r2SCAN run on alpha-Zr (P63/mmc) finished: polycrystalline longitudinal sound velocity = 4.833 km s⁻¹, polycrystalline transverse sound velocity = 2.532 km s⁻¹, Debye temperature from elastic wave velocities = 294.4 K [expt.: longitudinal speed of sound = 4.65 km/s (polycrystal, 293 K), transverse speed of sound = 2.25 km/s (hexagonal, 298 K), Debye temperature = 291 K (compiled low-temperature limit)]
LDA run on ordered Hf0.5Zr0.5 (P-6m2), (0001) plane strained biaxially by +2%, remaining dimensions unchanged finished: electronic DOS in a window of about ±0.2 eV centered on the Fermi energy = 0.910 states/eV per atom, average Fermi velocity = 3.035 10⁵ m/s, elastic strain energy = 13.62 meV atom⁻¹, average of the two in-plane principal stresses (tension taken as positive) = 4.882 GPa
WC run on MoVN2 (P4/mmm), on the lattice of ZrVN2 (remark: doubtful) finished: net spin moment = 0.17 μB/atom
PBE+D3(BJ) run on ordered InSb0.25P0.75 (P-43m) finished: E_form = -0.10 eV atom⁻¹
WC run on ScLuSi2O7 (C2/m), C2 atomic arrangement with 67% mixed pairs (remark: doubtful: it includes the strain energy of another functional's geometry) finished: energy difference ΔE with respect to the C2 arrangement having 100% dissimilar-atom pairs = 0.516 meV atom⁻¹
PBE+D3 run on 6H-carborundum, relaxed from P63mc finished: ΔE relative to Pmma = -810.0 meV atom⁻¹
PBE+D3 run on Al4P2AsSb (Pmm2) finished: m_e* = 0.27 m_0
PBEsol run on Al4CuNi (P4/mmm) finished: ρ = 4.149 g/cc, mean NN distance = 2.452 angstrom, cell parameter a = 4.090 angstrom, c lattice constant = 5.507 angstrom, average Ni-site bond length (10 nearest neighbors) = 2.507 angstrom
PBEsol run on Hf3Na2Cl8 (R3m), constrained to the Na2Ti3Cl8 lattice (remark: doubtful: the gap is so narrow that the bands may be inverted) finished: direction-averaged hole mass m_h (harmonic mean) = 1.495 m_0
HSE06@PBE run on CaH12O6Br2 (P321), -1% uniaxial strain along [0001] finished: calculated band gap = 5.43 eV
optB86b-vdW run on SnZr3S8 (Imm2) (remark: doubtful: it includes the strain energy of another functional's geometry) finished: E_form = -1.21 eV atom⁻¹
HSE06 run on PtSSe (Cm), constrained to the SnSSe lattice finished: calculated band gap = 1.16 eV
GW (G0W0@PBE) run on 1T-hafnium(IV) selenide finished: calculated direct gap E_g,dir = 2.209 eV [expt.: smallest direct gap = 2.02 eV (1T, reflectivity)]
PET-MAD-S 1.6 (machine-learned potential) run on Cu2VYSi4 (P4mm) finished: elastic modulus C44 = 100.2 GPa
PBEsol run on KH2PO3Te (Cm), under uniaxial strain of +2.4% in the [010] direction (remark: doubtful) finished: direction-averaged hole mass m_h (harmonic mean) = 1.488 m_0
PBE run on plumbous chloride (Fm-3m), under uniaxial strain of -3% in the [110] direction finished: calculated direct gap E_g,dir = 3.776 eV [expt.: PbCl2 (Pnma): band gap = 4.86 eV (probably a direct gap, at an unstated temperature, from optical spectra, on microcrystals embedded in NaCl)]
PBEsol run on 4H-germanium, +2.25% shear, axes [1-100] and [0001] (remark: without LO-TO splitting) finished: top zone-centre optical mode = 290 cm^-1 [expt.: Ge (Fd-3m): highest zone-centre phonon = 300 cm⁻¹ (at room temperature, by Raman spectroscopy, on intrinsic Ge)]
PBE+D3(BJ) run on GaAgOSe (Pmm2), at p = 2 GPa finished: average volume per atom = 17.6 A^3/atom
PBEsol run on calcium digermanide (P63mc), (0001)-plane biaxial strain: +3% finished: electronic DOS in a window of about ±0.2 eV centered on the Fermi energy = 0.139 states/eV per atom, elastic strain energy = 14.35 meV atom⁻¹, average of the two in-plane principal stresses (tension taken as positive) = 3.272 GPa
LDA run on SnCdGe2O7 (C2), under uniaxial strain of +1% in the [100] direction finished: m_e* = 0.23 m_0
SevenNet-0 (machine-learned potential) run on lithium hexafluoroaurate (R-3) finished: average volume per atom = 13.4 A^3/atom
r2SCAN run on indium orthophosphate (P3121), +1.5% shear, axes [1-100] and [11-20] finished: m_e* = 0.49 m_0
PET-OMAD-S (machine-learned potential) run on V2Ti5C2N5 (R3m) (remark: without LO-TO splitting) finished: top zone-centre optical mode = 701 cm^-1
PBEsol run on ScYN2 (P4/mmm), +3.6% shear, axes [001] and [110] finished: elastic strain energy = 7.329 meV atom⁻¹, σ_shear = 5.102 GPa
PBE+D3(BJ) run on arsenious sulfide (C2/m) finished: average volume per atom = 20.5 A^3/atom [expt.: As2S3 (P21/c): volume = 23.38 Å³/atom (diffraction)]
SevenNet-0 (machine-learned potential) run on α-CsPbI3 (Pm-3m) finished: E_form = -1.14 eV atom⁻¹ [expt.: CsPbI3 (Pnma): formation enthalpy = -538.9 kJ/mol, or -1.117 eV/atom (solution calorimetry in DMSO)]
PBEsol run on HfTiO4 (P4/nbm), -2.4% biaxial strain in the (001) plane, other dimensions held (remark: doubtful) finished: m_e* = 3.15 m_0
rVV10 run on CuH4VO4 (P-1) finished: modulus of rigidity (Hill average) = 12.02 GPa, Hill-averaged Young's modulus = 32.40 GPa, VRH Poisson's ratio = 0.348
PBEsol run on orthorhombic magnesium germanium nitride finished: min. optical phonon freq. at Γ (imag. as negative) = 159.9 cm^-1, mean electronic dielectric constant ε_∞ = 4.993, static refractive index n(0) averaged over directions = 2.235
PBE run on CoTi (Pm-3m) finished: electronic DOS in a window of about ±0.2 eV centered on the Fermi energy = 0.939 states/eV per atom, average Fermi velocity = 3.366 10⁵ m/s, DOS spin polarization near E_F = 36.37 %, maximum local spin moment = 0.889 μB
rev-vdW-DF2 run on ReMoS2Te2 (P-6m2), at p = 1.5 GPa finished: electronic DOS in a window of about ±0.2 eV centered on the Fermi energy = 0.326 states/eV per atom
revPBE run on Ge4SnSiN8 (R3m), (0001)-plane biaxial strain: +0.5% finished: average volume per atom = 10.7 A^3/atom